DFT results

Calculations on a neutral Bi-on-As antisite defect in monoclinic ordered Sc2P0.5As0.5Bi [P2/m] (32 atoms/cell) with r²SCAN+SOC yield a density of states within about 0.4 eV of the Fermi level of 0.289 states/eV per atom.
With DFT-PBEsol, we obtain for LaOs2GaCuC [P4mm] a density of states within about 0.4 eV of the Fermi level of 0.458 states/eV per atom and an energy of mixing from LaOs2Ga2C and LaOs2Cu2C in the P4/mmm structure of -73.24 meV/atom.
With r²SCAN+SOC, we obtain for an Au dopant on a Pt site (next to 1 Al, 7 Pt and 4 Zn) in orthorhombic Pt5Zn2Al [Pbam] (1 out of 20) a density of states within about 0.4 eV of the Fermi level of 0.319 states/eV per atom.
Calculations on a Ti dopant on a Hf site (6-fold site) in cubic Hf2Ir [Fd-3m] (1 out of 16) with DFT-PBEsol yield a density of states within about 0.4 eV of the Fermi level of 0.925 states/eV per atom.
Calculations on a Ca dopant on a La site in cubic La4Sn3 [I-43d] (12.5% Ca substitution) with r²SCAN-L yield a density of states within about 0.4 eV of the Fermi level of 0.696 states/eV per atom.
With rev-vdW-DF2, we obtain for orthorhombic Nb6Mo5Ru [Immm] a density of states within about 0.4 eV of the Fermi level of 0.609 states/eV per atom.
With HSEsol, we obtain for a Zn dopant on an In site in tetragonal ordered MgIn0.5Ga0.5 [P4/mmm] (25% Zn substitution) a density of states within about 0.4 eV of the Fermi level of 0.295 states/eV per atom.
With DFT-PBEsol, we obtain for a P dopant on a S site in α-NiS (16.7% P doping, -1.5% biaxial strain in the (0001) plane) a density of states within about 0.4 eV of the Fermi level of 0.626 states/eV per atom.
Calculations on CsNaCd2Sb2 [P-3m1] with DFT (LDA) yield a density of states within about 0.4 eV of the Fermi level of 0.154 states/eV per atom.
With DFT (r2SCAN), we obtain for a neutral Al-on-As antisite defect (next to 1 Al and 3 Ga) in monoclinic ordered Ga1.5Al0.5NAs [Pm] (32 atoms/cell) a density of states within about 0.4 eV of the Fermi level of 0.117 states/eV per atom.
Calculations on an In dopant on a Fe site in tetragonal FePt2Ni [P4/mmm] (1 out of 8) with HSE03 yield a density of states within about 0.4 eV of the Fermi level of 0.291 states/eV per atom, a spin polarisation near the Fermi level of -32.07 %, a net spin moment of the cell of 38.93 μB and a largest spin moment on one atom of 3.716 μB.
Calculations on tetragonal Fe2B [I4/mcm] with DFT-PBEsol yield a density of states within about 0.4 eV of the Fermi level of 0.876 states/eV per atom, a spin polarisation near the Fermi level of -4.44 % and a largest spin moment on one atom of 1.691 μB. In experiments on it, the ordered moment is 1.9 μB (tetragonal CuAl2-type, for Fe).
With DFT (LDA), we obtain for a Se dopant on a N site (site 3 of 5) in triclinic Hf3Nb4C2N5 [P1] (1 out of 10) (remark: doubtful: the cells may differ in a second way, such as a distortion that only some of them made, so their differences needn't come from the stated change) a density of states within about 0.4 eV of the Fermi level of 0.319 states/eV per atom.
With DFT (r2SCAN), we obtain for a neutral Nb-site vacancy (site 1 of 2) in trigonal HfNb2VN4 [P3m1] (32 atoms/cell) a density of states within about 0.4 eV of the Fermi level of 0.354 states/eV per atom.
Calculations on a neutral Zr-site vacancy (site 1 of 4) in triclinic Zr4VCN4 [P1] (30 atoms/cell) with DFT (r2SCAN) yield a density of states within about 0.4 eV of the Fermi level of 0.326 states/eV per atom.
With hybrid DFT (HSE06), we obtain for a neutral Ag-site vacancy in monoclinic Pd4Ag2Cu3 [C2/m] (36 atoms/cell) a density of states within about 0.4 eV of the Fermi level of 0.308 states/eV per atom.
Calculations on a Si dopant on a Ga site (5-fold site) in orthorhombic Sr2MgGa3Al4 [C222] (1 out of 9) with BLYP yield a density of states within about 0.4 eV of the Fermi level of 0.288 states/eV per atom.
With MS1, we obtain for cubic MgZrCo2 [Fm-3m] a density of states within about 0.4 eV of the Fermi level of 0.394 states/eV per atom.
With DFT (r2SCAN), we obtain for tetragonal Fe5S4 [I4/m] a density of states within about 0.4 eV of the Fermi level of 0.766 states/eV per atom, a spin polarisation near the Fermi level of -20.37 % and a largest spin moment on one atom of 1.852 μB.
With optB86b-vdW, we obtain for a neutral Si-site vacancy (next to 1 C) in monoclinic SnSi3C [C2/m] (30 atoms/cell) a density of states within about 0.4 eV of the Fermi level of 0.291 states/eV per atom.
With HSEsol, we obtain for a neutral Ru-on-Ga antisite defect in full-Heusler VRu2Ga (32 atoms/cell) a density of states within about 0.4 eV of the Fermi level of 0.232 states/eV per atom.
With DFT-PBEsol, we obtain for a Zr dopant on a Hf site (site 3 of 4) in rhombohedral Hf4Cr3C2N5 [R3m] (8.33% Zr substitution) a density of states within about 0.4 eV of the Fermi level of 0.404 states/eV per atom, a spin polarisation near the Fermi level of 23.51 %, a net spin moment of the cell of 16.65 μB and a largest spin moment on one atom of 1.897 μB.
With DFT-PBEsol, we obtain for a Sn dopant on a Ge site (next to 1 Ge, 3 Pd and 5 Zr) in monoclinic Zr2PdGe2 [C2/m] (1 out of 12) a density of states within about 0.4 eV of the Fermi level of 0.509 states/eV per atom.
Calculations on a Pt dopant on an Ag site (next to 3 Ga and 6 Sc) in trigonal ScAgGa [P31m] (1 out of 9) with DFT (r2SCAN) yield a density of states within about 0.4 eV of the Fermi level of 0.399 states/eV per atom.